DFT results

PdNiGe2 [P21/m], +2% biaxial strain in the (001) plane by GGA-PBEsol -> electronic density of states near the Fermi level (within about 0.2 eV) 0.302 states/eV per atom, strain energy 6.323 meV atom⁻¹, average in-plane stress (tensile positive) 3.490 GPa
Be2MgP2 [P-3m1, No. 164], uniaxial [11-20] strain of -2.4%, laterally clamped by HSE06@PBE -> calculated Eg 1.05 eV
GeN8Si3Sn2 [Pm, No. 6], [010], [100] shear strain component = +2.25% by PET-OMAD-S (machine-learned potential) -> strain energy 0.865 meV atom⁻¹, τ_shear 0.874 GPa
BaSrZrTiO6 [Pmm2], +4.5% biaxial strain in the (001) plane by PBE+U -> calculated Eg 2.63 eV
N2TaTi [P-6, No. 174] by SevenNet-0 (machine-learned potential) -> formation energy per atom -1.22 eV/atom
FeNi [Pm-3m] by GGA-PBE -> electronic density of states near the Fermi level (within about 0.2 eV) 1.572 states/eV per atom, DOS spin polarization near EF -81.53 %, highest spin magnetic moment among all atomic sites 2.791 Bohr magnetons, E − E(CuPt-type) 76.69 meV atom⁻¹; vs experimental value: FeNi (alloy, Fm-3m): ordered moment 2.6 μB (for Fe, neutron diffuse scattering)
3R-CuO2Y by optB88-vdW -> calculated minimum direct band gap 2.795 eV
InSe [Pnnm, No. 58], initial structure: P21/c by MACE-MPA-0 (machine-learned potential) (remark: doubtful: it relaxed to a cell whose proportions differ from the given one's by over 8%) -> volume 28.7 Å^3/atom
ZnSe [R3m], +0.5% biaxial strain in the (0001) plane by GGA-PBEsol -> out-of-plane strain normal to (0001) -0.319 %
Mn6N2PtRu [P4/mmm, No. 123] by SevenNet-l3i5 (machine-learned potential) -> volume 11.7 Å^3/atom
PbSSnTe [C2/m, No. 12], uniaxial strain ε = -0.5% along [010] by GGA-PBE -> volume 29.8 Å^3/atom
AsBeNa [P63/mmc, No. 194] by SevenNet-l3i5 (machine-learned potential) -> bulk modulus B0 43 GPa